First-principles data

WRe [Cmmm] (-2% biaxial strain in the (100) plane) was studied in PBEsol, where its lattice constant a equals 3.191 Å, its lattice constant b equals 4.347 Å, its lattice constant c equals 4.307 Å, its density equals 20.57 g/cm³, its mean distance to the nearest neighbour equals 2.680 Å and its shortest distance from W to its first shell of neighbours equals 2.680 Å.
CuBi [P6_3/mmc] was studied in PBE, where its volume equals 22.0 Å³/atom.
Sn [P43212] was studied in RPBE, where its volume equals 32.8 Å³/atom. In the lab, Sn (I41/amd) shows a volume of 27.05 Å³/atom (diffraction).
NbVO5 [Cm] (+1.6% biaxial strain in the (001) plane, other dimensions held) was studied in PBEsol, where its mean distance to the nearest neighbour equals 1.780 Å, its shortest distance from Nb to its first shell of neighbours equals 1.788 Å and its longest distance from Nb to its first shell of neighbours equals 2.194 Å.
SnPtS4 [P2/m] (+2% biaxial strain in the (100) plane) was studied in HSE06@PBE, where its theoretical smallest direct gap equals 1.383 eV.
MgRuSn4 [I4/mcm] (-1.2% biaxial strain in the (001) plane) was studied in PET-OMat-S (machine-learned potential), where its energy relative to the unstrained cell equals 3.030 meV/atom and its mean in-plane stress, positive in tension equals -1.816 GPa.
Within r2SCAN, CoNiSiO4 [P2_1/c] is found to have a largest spin moment on one atom of 2.710 μB.
Within MACE-MPA-0 (machine-learned potential), Co2Cu3 [R-3m] (-3% biaxial strain in the (0001) plane) is found to have an energy relative to the unstrained cell of 27.77 meV/atom and a mean in-plane stress, positive in tension of -14.05 GPa.